Computed values

Q: What does hybrid DFT (HSE06) give for tetragonal ScAl2CrN [P4/mmm] (remark: doubtful: it relaxed to a cell whose proportions differ from the given one's by over 8%)?
A: The formation energy per atom is -0.09 eV atom⁻¹.

Q: What does r²SCAN+D3(BJ)-ATM give for rhombohedral TaZr3C2N2 [R-3m] (biaxial ε_∥ = -1.5%, (0001) plane)?
A: The volume is 11.7 Å3/atom.

Task: estimate the DFT (r2SCAN) result for BaMgGa3 [I-4m2].
Answer: ρ_ab (phonon-limited, 300 K) 28.68 μΩ·cm, e-ph resistivity at 300 K (I ∥ c) 50.86 μΩ·cm, λ 0.533 and electron MFP at 300 K 6.695 nm

Q: What does WC give for tetragonal Ga3ZnBa [I-4m2]?
A: The average DOS within approximately ±0.2 eV of the Fermi level is 0.353 states/eV per atom.

Q: What does rVV10 give for monoclinic Y2H2SeS3 [Pm] (ε_[010] = +1.5%, uniaxial)?
A: The ΔE vs. the undeformed cell is 1.082 meV/atom and the uniaxial stress (tension positive) is 1.034 GPa.

Q: What does DFT (PBEsol) give for monoclinic La2Ba2O5 [C2/m]?
A: The formation energy per atom is -3.07 eV atom⁻¹.

Q: What does PBEsol+DMFT give for NaNb3O8 [C2/c]?
A: The largest long-lived d-shell local moment in the paramagnetic state is 0.024 μ_B and the max. instantaneous d moment is 1.363 μ_B.

Task: estimate the DFT (r2SCAN) result for monoclinic ZrAuCsF6 [C2].
Answer: calculated energy band gap 2.23 eV

Task: estimate the HISS+SOC result for trigonal Ge2SSe2Te [P3m1] (using the Zr2SSe2Te cell parameters).
Answer: calculated energy band gap 0.00 eV

Q: What does PBEsol+DMFT give for tetragonal CoCd4 [I4/m] (biaxial ε_∥ = +0.75%, (001) plane)?
A: The largest long-lived d-shell local moment in the paramagnetic state is 0.426 μ_B, the max. instantaneous d moment is 1.388 μ_B and the quasiparticle mass enhancement factor m*/m_b is 1.652.

Q: What does DFT (PBEsol) give for cubic RhAgCdH6 [F-43m]?
A: The directionally averaged hole effective mass (harmonic mean) is 0.761 m0, the polycrystalline shear modulus in the Voigt-Reuss-Hill approximation is 4.61 GPa, the modulus of elasticity (Hill average) is 13.58 GPa, the second-order elastic constant C11 is 100.1 GPa and the second-order elastic constant C12 is 74.81 GPa.

Task: estimate the DFT (PBEsol) result for orthorhombic AlGa5N6 [Cmmm] ((001)-plane biaxial strain: +2%, cell clamped out of plane).
Answer: ΔE vs. the undeformed cell 11.52 meV/atom and average of the two in-plane principal stresses (tension taken as positive) 9.444 GPa

Q: What does PET-OMat-S (machine-learned potential) give for monoclinic Au2Fe3MnC2 [Pm]?
A: The polycrystalline shear modulus in the Voigt-Reuss-Hill approximation is 63.19 GPa, the modulus of elasticity (Hill average) is 169.3 GPa, the highest zone-center phonon frequency of the computed cell is 697.9 cm⁻¹, the mixing energy relative to Mn2AuC and Fe2AuC in the R-3m structure is -2.543 meV/atom, the Poisson's ratio (Voigt–Reuss–Hill average) is 0.340 and the polycrystalline P-wave velocity is 4.785 km s⁻¹.

Q: What does AM05 give for MgRuPdIn [F-43m]?
A: The volume is 15.7 Å3/atom.

Q: What does hybrid DFT (HSE06) give for orthorhombic AlGa2IrSc3Ge2 [Amm2]?
A: The calculated energy band gap is 0.00 eV.

Task: estimate the DFT (PBEsol) result for MoCrN [P4/nmm] (on the lattice of NbCrN) (remark: without LO-TO splitting).
Answer: maximum zone-center phonon frequency (no LO-TO splitting) 549 cm⁻¹

Task: estimate the DFT (r2SCAN) result for NaBaBi [F-43m].
Answer: lattice thermal conductivity (κ_xx + κ_yy + κ_zz)/3 at 300 K 1.400 W m⁻¹ K⁻¹ and mean κ_lat of the monoisotopic crystal at T = 300 K 1.401 W m⁻¹ K⁻¹

Q: What does HISS give for tetragonal AlNi6Zr [P4/mmm] (external pressure of 16 GPa)?
A: The average DOS within approximately ±0.2 eV of the Fermi level is 0.357 states/eV per atom.

Task: estimate the hybrid DFT (HSE06) result for FrNa2AsS4 [I-42m].
Answer: calculated minimum direct band gap 3.341 eV

Task: estimate the DFT (r2SCAN) result for InAl4PSb4 [I-4].
Answer: volume 28.3 Å3/atom

Q: What does PET-OMat-S+D3(BJ) (machine-learned potential) give for trigonal Sn3Hf2S4Se6 [P3m1] (remark: without LO-TO splitting)?
A: The maximum zone-center phonon frequency (no LO-TO splitting) is 329 cm⁻¹.

Q: What does PET-OMAD-S (machine-learned potential) give for trigonal Al2PAs [P3m1] (biaxial ε_∥ = +2.4%, (0001) plane)?
A: The ΔE vs. the undeformed cell is 12.32 meV/atom and the average of the two in-plane principal stresses (tension taken as positive) is 3.709 GPa.

Task: estimate the GFN1-xTB (tight binding) result for trigonal GeSi3 [P3m1] (biaxial ε_∥ = -1.2%, (0001) plane).
Answer: calculated energy band gap 0.40 eV

Q: What does DFT (PBEsol) give for hexagonal Ti3C2Ge [P6_3/mmc] (biaxial ε_∥ = -0.8%, (0001) plane)?
A: The resistivity ρ at 300 K is 15.2 μΩ·cm.
Experiment gives unstrained Ti3C2Ge (P63/mmc) a resistivity of 26 μΩ cm (295 K).